First-principles data

As measured, bulk KF (rocksalt, Fm-3m) has a band gap of 10.7 eV.
Q: What does HSE06 give for the (001) surface of KF (Fm-3m) (21.2 Å film)?
A: The calculated band gap is 6.73 eV.

When bulk SnO2 (tetragonal) is measured, the band gap is 3.6 eV (bulk value).
Task: estimate the PBEsol result for the (0001) surface of SnO2 (P3221) (8.4 Å film).
Answer: calculated band gap 1.81 eV

Task: estimate the HSE06@PBE result for the (11-20) face of rhombohedral potassium hexafluoroarsenate(V) (R-3, #148) (11.1 Å thick).
Answer: calculated band gap 7.99 eV

Q: What does non-SCC DFTB+LJ (tight binding) give for a 2D sheet of 3R-moly disulfide (R3m, #160) (number of layers: 3)?
A: The calculated band gap is 1.74 eV.

When SiO2 (phase not stated) is measured, the band gap is 9.0 eV (indirect).
Task: estimate the B3LYP result for SiO2 (P6222).
Answer: calculated band gap 7.60 eV

Measurements on AlP (F-43m) find a band gap of 2.45 eV (300 K, indirect absorption edge).
Task: estimate the PBE+D4 result for cubic aluminum monophosphide.
Answer: calculated band gap 1.57 eV

Q: What does LDA give for a sheet of VSe2 (P-3m1) (1 layer) (remark: not the ground state)?
A: The calculated band gap is 0.00 eV.

When Al0.5In0.5P (alloy, F-43m) is measured, the smallest direct gap is 2.61 eV (film, 6e+17 carriers per cm³, p-type cladding layer in laser structure, photoreflectance).
Task: estimate the HSE06@PBE result for the (010) surface of InAlP2 (Cm) (10.0 Å film).
Answer: calculated band gap 2.29 eV

Task: estimate the r2SCAN result for BaGeO3 (P212121).
Answer: calculated band gap 4.32 eV

Task: estimate the AM05 result for the (110) surface of SrAg2 (Imma) (6.2 Å film).
Answer: calculated band gap 0.00 eV

Experimentally, CdTe (wurtzite, P63mc) has a band gap of 1.53 eV (nanostructure, micro-photoluminescence).
Q: What does HSE06@PBE give for the wurtzite cadmium(II) telluride(11-20) surface (13.8 Å thick)?
A: The calculated band gap is 2.07 eV.

Experiment gives AlN (P63mc) a band gap of 6.02 eV (298 K, direct).
Q: What does LDA give for wurtzite aluminium nitride?
A: The calculated band gap is 4.40 eV.

Task: estimate the HSE06@PBE result for the T2-Al2MgC2(10-11) surface (7.9 Å thick).
Answer: calculated band gap 2.21 eV

Experimentally, bulk CsCl (Pm-3m) has a band gap of 8.2 eV.
Q: What does HSE06 give for the (001) surface of rock-salt CsCl (Fm-3m) (10.3 Å film)?
A: The calculated band gap is 5.82 eV.

When bulk In (phase not stated) is measured, the band gap is 0 eV (a metal, no gap).
Task: estimate the r2SCAN+SOC result for the bcc indium metal(111) surface (5.5 Å thick).
Answer: calculated band gap 0.00 eV

Q: What does HSE06@PBE give for the (010) surface of Sr3As4 (Fdd2) (4.4 Å film)?
A: The calculated band gap is 1.67 eV.

Task: estimate the PBE+D3(BJ) result for trigonal ZrHf2Se6 (P-31m, #162).
Answer: calculated band gap 0.17 eV

Task: estimate the MS2 result for monoclinic MgGeO2 (Pm, #6).
Answer: calculated band gap 2.05 eV

In experiments on InP (F-43m), the band gap is 1.3 eV (p-type).
Q: What does HSE06@PBE give for the zinc-blende indium monophosphide(110) surface (6.2 Å thick)?
A: The calculated band gap is 1.18 eV.

Q: What does optB88-vdW give for a (001)-oriented slab of VTa2C3 (thickness ≈ 14 Å, indexed as {110} in the underlying cubic cell, Hf substituted for the outermost Ta)?
A: The calculated band gap is 0.00 eV.

Task: estimate the PBEsol result for the trigonal PtCoFe(11-20) surface (P3m1, #156) (4.0 Å thick).
Answer: calculated band gap 0.00 eV

Task: estimate the LDA result for the orthorhombic WTa(010) surface (Cmme, #67) (4.6 Å thick).
Answer: calculated band gap 0.00 eV

Task: estimate the r2SCAN result for the (100) surface of LuZrAu4 (C2/m) (17.8 Å film).
Answer: calculated band gap 0.00 eV

Q: What does r2SCAN give for trigonal Ga2SeS (P3m1, #156)?
A: The calculated band gap is 1.61 eV.